{"compound": "Mg2Si", "space_group": "Fm-3m, no. 225", "system": "Ga dopant on a Mg site, 1 in 16", "method": "optB88-vdW", "remark": "doubtful: it includes the strain energy of another functional's geometry", "energy of substitution [eV]": 0.75}
{"compound": "S7TeVW3", "space_group": "P3m1, no. 156", "system": "Ga dopant on a W site (site 1 of 3), 1 in 12", "method": "HSE06+D3(BJ)", "density of states N(E) averaged over approximately EF ± 0.4 eV [states/eV per atom]": 0.122, "spin polarization near the Fermi level [%]": -7.05, "total magnetic moment per cell [μB]": 4.437, "largest single-site spin moment (m_max) [μB]": 1.256}
{"compound": "ScAg5", "space_group": "P4/mmm", "system": "Zn substituting for Ag (next to 9 Ag and 1 Sc), 1 in 20", "method": "DFT-r2SCAN", "density of states N(E) averaged over approximately EF ± 0.4 eV [states/eV per atom]": 0.409}
{"compound": "alpha-Co", "space_group": "P63/mmc, no. 194", "method": "DFT-PBEsol", "density of states N(E) averaged over approximately EF ± 0.4 eV [states/eV per atom]": 0.989, "spin polarization near the Fermi level [%]": -45.49, "largest single-site spin moment (m_max) [μB]": 1.639, "experimental value": "ordered moment 1.71 μB (powder, for Co)"}
{"compound": "C3HfNbW", "space_group": "P3m1, no. 156", "method": "DFT-PBEsol", "elastic stiffness c33 [GPa]": 540.9, "elastic stiffness c44 [GPa]": 249.2, "isotropic Poisson ratio (VRH)": 0.232, "longitudinal sound velocity vl (polycrystalline) [km/s]": 6.954, "shear sound speed (polycrystalline) [km/s]": 4.106, "Debye characteristic temperature from elastic data [K]": 607.7}
{"compound": "CuFe2Zr3(110)", "space_group": "P4/mmm, no. 123", "system": "8.8 Å film", "method": "DFT-HSE06", "remark": "doubtful: it includes the strain energy of another functional's geometry", "surface energy σ [J/m2]": 2.08}
{"compound": "Au7Zn", "space_group": "Fm-3m, no. 225", "method": "PBEsol+D3(BJ)", "density of states N(E) averaged over approximately EF ± 0.4 eV [states/eV per atom]": 0.316}
{"compound": "Br5NiRb2", "space_group": "I4mm, no. 107", "system": "Ba dopant on a Rb site, 1 in 8", "method": "DFT-r2SCAN", "total magnetic moment per cell [μB]": 5, "largest single-site spin moment (m_max) [μB]": 1.291}
{"compound": "Nb2RhAl3", "space_group": "P63/mmc", "method": "DFT-r2SCAN", "E_f [eV per atom]": -0.68}
{"compound": "LiRuO3", "space_group": "R-3c", "method": "MACE-MPA-0 (machine-learned potential)", "bulk modulus [GPa]": 157}
{"compound": "CuMnSe3Sr(010)", "space_group": "P21/m, no. 11", "system": "3.9 Å film", "method": "PBEsol+SOC", "net magnetic moment μ [μB/atom]": 0.67}
{"compound": "AlTi8(001)", "space_group": "I4/mmm, no. 139", "system": "7.9 Å film", "method": "vdW-DF3-opt2", "E_vac − EF [eV]": 4.16}
{"compound": "Bi2Ca2SSr2", "space_group": "Fmmm, no. 69", "method": "DFT-r2SCAN", "electron effective mass m* [m_e]": 0.27}
{"compound": "Ni5Ti(010)", "space_group": "Cmmm, no. 65", "system": "5.3 Å film", "method": "DFT-PBEsol", "density of states N(E) averaged over approximately EF ± 0.2 eV [states/eV per atom]": 1.202}
{"compound": "Ca5Ir3O12", "space_group": "P-62m, no. 189", "method": "mBEEF", "density of states N(E) averaged over approximately EF ± 0.4 eV [states/eV per atom]": 0.499}
{"compound": "Ag5Al2Au5", "space_group": "C2/m, no. 12", "system": "Ni dopant on an Al site, 1 in 6", "method": "DFT-r2SCAN", "density of states N(E) averaged over approximately EF ± 0.4 eV [states/eV per atom]": 0.291}